DFT results

When unstrained ZnSnSb2 (I-42d) is measured, the band gap is 0.4 eV. With LDA, we obtain for ZnSnSb2 (I-42d) (+1.6% uniaxial strain along [110]) a calculated band gap of 0.00 eV.

Calculations on trigonal Hf₄SnS₃Se₇ (P3m1) (+0.8% uniaxial strain along [1-100]) with LDA yield a calculated smallest direct gap of 1.040 eV.

Calculations on monoclinic scandium aluminum indium selenide Sc₂AlInSe₆ (Cm) with r2SCAN+D3(BJ) (remark: doubtful: it includes the strain energy of another functional's geometry) yield an energy of formation of -1.33 eV per atom.

Calculations on monoclinic C₂H₈FN₄O₄P (Cc) (at 3 GPa) with DSH yield a calculated smallest direct gap of 9.057 eV.

As measured, unstrained Ag2PdO2 (Immm) has a volume of 13.56 Å³/atom (diffraction). With PET-MAD-S 1.6 (machine-learned potential), we obtain for orthorhombic silver palladium oxide Ag₂PdO₂ (Immm) (+1% biaxial strain in the (010) plane) a volume of 13.9 Å³ per atom.

Calculations on trigonal Mn-Fe-Al compound Mn₂Fe₃Al₄ (P-3m1) (at 4 GPa) with PBEsol yield a net moment of 0.68 μB per atom.

With PBEsol+DMFT, we obtain for tetragonal Ru-Ni-Al compound Ru₂NiAl₃ (P4/mmm) a largest lasting moment of a d shell in the paramagnet of 0.089 μB, a largest instantaneous moment of a d shell of 1.370 μB and a mass enhancement of the quasiparticles of 1.165.

Experimentally, Ti2Pd (I4/mmm) has a = 3.09, c = 10.084 Å (C11b). With r2SCAN, we obtain for C11b Ti₂Pd a lattice constant a of 3.104 Å, a lattice constant c of 9.945 Å, a density of 7.008 g/cm³, a mean distance to the nearest neighbour of 2.735 Å, a shortest distance from Pd to its first shell of neighbours of 2.735 Å and a longest distance from Pd to its first shell of neighbours of 2.735 Å.

With r2SCAN+rVV10+SOC, we obtain for C10H10Cl4N2Pt (C2/m) (at 6 GPa) (remark: doubtful) a hole mass (harmonic mean over directions) of 5.178 m_e.

Measurements on CaTiO3 (orthorhombic perovskite, Pnma) find a band gap of 3.46 eV. Calculations on tetragonal CaTiO3 (I4/mcm) with mTASK yield a calculated band gap of 3.37 eV.

In the lab, LuNi5 (P6/mmm) shows a volume of 13.39 Å³/atom (diffraction). With PBEsol, we obtain for hexagonal Lu-Ni compound LuNi₅ (P6/mmm) a volume of 12.7 Å³ per atom.

With PBEsol, we obtain for monoclinic aluminum gold oxide AlAu₃O₆ (C2/m) (+1% uniaxial strain along [010]) an energy relative to the unstrained cell of 0.737 meV/atom and a uniaxial stress, positive in tension of 2.001 GPa.